Computed values

Formula  Symmetry  Method  Result  experiment
Pd2US4  I41/a  DFT-r2SCAN  opposite-spin valence band edge below the VBM 0.46 eV; opposite-spin conduction band edge above the CBM 0.02 eV  -
triclinic C18H13ClN2O2  P-1, #2  r2SCAN + spin-orbit coupling  r²SCAN bandgap including SOC 1.94 eV  -
monoclinic Sr3CeTi4O12  Pm, #6  r2SCAN+U  DOS at EF 0.15 per eV per atom  -
hexagonal La3IrAl3Si2  P-62m, #189  DFT-r2SCAN  DOS at EF 0.30 per eV per atom  -
monoclinic CaC2O4·H2O  P21/c, #14  DFT-HSE06  calculated lowest direct bandgap 5.32 eV; bandgap calculated with spin–orbit coupling (SOC) 5.32 eV  -
rhombohedral In3Zr3TiSe8  R-3m, #166  r2SCAN+rVV10  ΔHf -1.15 eV per atom  -
monoclinic Co3NiP4  Pm, #6  DFT-r2SCAN  ρλ figure of merit along the worst transport axis 22.2 ×10⁻¹⁶ Ω m²  -
triclinic C18H26Cl2N2  P-1, #2  r2SCAN+rVV10  average volume per atom 8.9 Å3/atom  volume 9.48 Å³/atom (150 K, diffraction)